[G0W0 from PBE] CsCuZrS₃ (Cmcm), r2SCAN-optimized structure: calculated band gap E_g = 1.76 eV [measured: band gap = 1.42 eV (diffuse reflectance)]
[G0W0 from PBE] Ag₇AsS₆ (P2₁3), r2SCAN-optimized structure: calculated band gap E_g = 1.45 eV
[G0W0 from r²SCAN] monoclinic La₂Ti₂O₇, r2SCAN-optimized structure: calculated band gap E_g = 4.61 eV [measured: band gap = 3.8 eV (monoclinic perovskite)]
[HSE] Cr3S4 (Fd-3m): calculated band gap E_g = 0.20 eV
[G0W0 from r²SCAN] tetragonal scheelite BiVO₄ (I4₁/a), r2SCAN-optimized structure: calculated band gap E_g = 3.31 eV
[r²SCAN+rVV10] Ba₄PS₂ (Cmcm): calculated band gap E_g = 0.09 eV